First-principles data

According to HSEsol, a sheet of AlOCl has a theoretical bandgap of 7.39 eV. According to HSE06 hybrid DFT, a sheet of HgSnBr₆ has a theoretical bandgap of 2.90 eV. At the DFT (PBEsol) level, cubic Sr₂BiFeO₆ (Fm3̄m, No. 225) (remark: not the ground state) shows a theoretical bandgap of 0.00 eV. At the HSE06@PBE level, orthorhombic Ge₂SSe (Pmn2₁, No. 31) shows a theoretical bandgap of 1.34 eV. As measured, Ge2SSe (alloy, Pnma) has a band gap of 1.38 eV (polarised absorption and photoreflectance). According to PBE0@PBE, KBBF (KBe₂BO₃F₂) (R32, No. 155) has a theoretical bandgap of 8.55 eV. Experiment gives KBe2BO3F2 (R32) an optical gap of 8.43 eV (UV absorption edge). At the GW (G0W0 from PBE) level, trigonal Sc₂AlN₃ (P3̄m1, No. 164) (+1.6% uniaxial strain along [0001], other dimensions held) shows a theoretical bandgap of 1.41 eV. At the PBE0@PBE level, tetragonal Sr₂HfSnO₆ (P4/mmm, No. 123) (at 10 GPa) shows a theoretical bandgap of 5.89 eV. According to DFT (PBE), CaTi2ZrO6 (Fm-3m) has a theoretical bandgap of 0.00 eV. At the PBE0@PBE level, a sheet of BiSb5Se3Te6 (+1.5% uniaxial strain along a shortest lattice vector) shows a theoretical bandgap of 1.43 eV. According to DFT (PBEsol), cubic ZnSb₂ (Pa3̄, No. 205) has a theoretical bandgap of 0.00 eV. According to PBE0, In4As3P (P-43m) (+2.25% uniaxial strain along [001], other dimensions held) has a theoretical bandgap of 0.00 eV. At the DFT (PBE) level, trigonal Cr₃Ta₃C₄ (P3̄m1, No. 164) (at 5 GPa) shows a theoretical bandgap of 0.00 eV. According to r2SCAN meta-GGA, rhombohedral InGa₂AlO₆ (R3, No. 146) (+1% uniaxial strain along [1-100]) has a theoretical bandgap of 3.32 eV. According to HSE06 hybrid DFT, orthorhombic TaMo₂ReS₈ (Pmm2, No. 25) (-1.5% biaxial strain in the (010) plane) has a theoretical bandgap of 1.29 eV. According to HSE06@PBE, monoclinic In₂GaAlO₆ (Cm, No. 8) has a theoretical bandgap of 3.37 eV. According to rev-vdW-DF2, PdRuCo8 (P2/m) (-3% biaxial strain in the (010) plane, other dimensions held) has a theoretical bandgap of 0.00 eV.